[r2SCAN] In2GaAlSb2As2 (Cm), -0.8% uniaxial strain along [001]: lattice constant a = 14.39 Å, b-axis lattice constant = 4.340 Å, c = 7.432 Å, density = 5.232 g/cm³, mean distance to the closest neighbouring atom = 2.560 Å, shortest Al–neighbor distance in the first coordination shell = 2.453 Å
[vdW-DF3-opt2] C₁₈H₈N₄O₂ (C2/m, #12), P = 4 GPa: atomic volume = 8.2 A^3/atom; vs observed: C18H8N4O2 (C2/m) at ambient pressure: volume 10.04 Å³/atom (296 K, diffraction)
[PBEsol] Ni₃B₂ (Immm, #71), -1% strain applied along the [001] axis: average DOS within approximately ±0.2 eV of the Fermi level = 0.421 states/eV per atom, energy relative to the unstrained structure = 0.673 meV/atom, σ (uniaxial, tension positive) = -2.336 GPa
[GW (G₀W₀@PBE)] SnInBiTe₄, nanosheet: calculated E_g = 0.63 eV
[r2SCAN] plutonium (Fddd, #70), (010)-plane biaxial strain: +1.2% (remark: without LO-TO splitting): highest phonon wavenumber at q = 0 (without LO–TO splitting) = 207 cm-1
[r2SCAN+D4] Ba₂Au₆Tl₅In (Pm, #6): average DOS within approximately ±0.4 eV of the Fermi level = 0.375 states/eV per atom
[r2SCAN] BaSrCu₃O₅ (Pm, #6): atomic volume = 14.1 A^3/atom
[r2SCAN] OsNi₁₂Ga₃ (P4/mmm, #123): atomic volume = 11.1 A^3/atom
[MACE-MPA-0 (machine-learned potential)] Ir₂CoAl₃ (P4/mmm, #123): incompressibility = 239 GPa
[LDA] monoclinic double perovskite Sr₂CrSbO₆ (C2/m, #12), ↑↑↓ spin order: largest local magnetic moment (spin contribution) = 2.594 μB, energy relative to the ferromagnetically initialized state = 27.02 meV per Cr atom; vs observed: Sr2CrSbO6 (P-1): ordered moment 2.368 μB (for Cr, 2 K, neutron powder diffraction)
[vdW-DF2] Sn₂ZrSe₄Te₂ (P3̄m1, #164): E_form = -0.52 eV/atom
[PBEsol] Sr₆In₂O (Fm3̄m, #225), +0.5% strain applied along the [111] axis: average DOS within approximately ±0.2 eV of the Fermi level = 1.211 states/eV per atom, energy relative to the unstrained structure = 0.131 meV/atom, σ (uniaxial, tension positive) = 0.262 GPa
[r2SCAN+rVV10] LaAuO3 (Pm-3m): calculated E_g = 0.00 eV
[PBEsol+D3(BJ)] Cd₃In (Pm3̄m, #221), +2.4% biaxial (001) strain at constant perpendicular cell length: calculated E_g = 0.00 eV
[PET-OMAD-S (machine-learned potential)] B7As3Bi4 (R3m): c44 = 55.31 GPa, Poisson's ratio (Voigt–Reuss–Hill average) = 0.228, longitudinal sound velocity v_l (polycrystalline) = 4.848 km s⁻¹, v_t (polycrystal) = 2.877 km s⁻¹, θ_D from the mean sound velocity = 367.0 K
[r2SCAN+rVV10] IrCuC₄ (Cmmm, #65): calculated E_g = 0.00 eV
[PBEsol] indium monoantimonide (Cmcm, #63): optical reflectivity at a wavelength of 589 nm = 77.92 %, real part of the complex refractive index at 589 nm = 2.795, extinction coefficient k at 589 nm = 6.020, real part of the complex refractive index at 193 nm = 0.527, extinction coefficient k at 193 nm = 2.179; vs observed: InSb (sphalerite, F-43m): refractive index 4.1
[PET-OMat-S (machine-learned potential)] Hf2VGe2 (P4/mbm) (remark: without LO-TO splitting): highest phonon wavenumber at q = 0 (without LO–TO splitting) = 273 cm-1
[r2SCAN] Sr₂Ag₂PtO₂Se₂ (I4/mmm, #139): c33 = 89.81 GPa, c44 = 23.55 GPa, Poisson's ratio (Voigt–Reuss–Hill average) = 0.315, longitudinal sound velocity v_l (polycrystalline) = 4.070 km s⁻¹, v_t (polycrystal) = 2.114 km s⁻¹, θ_D from the mean sound velocity = 263.0 K
[PBEsol] Fe₆PtPdNi₂ (P4mm, #99): lattice constant a = 2.649 Å, c = 17.08 Å, density = 10.45 g/cm³, mean distance to the closest neighbouring atom = 2.496 Å
[HSE06+D3(BJ)] VS2 (P63mc): average DOS within approximately ±0.2 eV of the Fermi level = 0.428 states/eV per atom
[r2SCAN+D3(BJ)] Ag₂CdSiS₂Se₂ (C2, #5), +0.8% strain applied along the [010] axis: calculated minimum direct band gap = 1.205 eV
[MACE-MPA-0 (machine-learned potential)] Zr2MnIr2CuAl2 (P-4m2): c44 = 62.70 GPa, Poisson's ratio (Voigt–Reuss–Hill average) = 0.357, longitudinal sound velocity v_l (polycrystalline) = 4.712 km s⁻¹, v_t (polycrystal) = 2.220 km s⁻¹, θ_D from the mean sound velocity = 296.8 K
[rVV10] Sc₂Te₂ClBr (Cm, #8): calculated E_g = 1.41 eV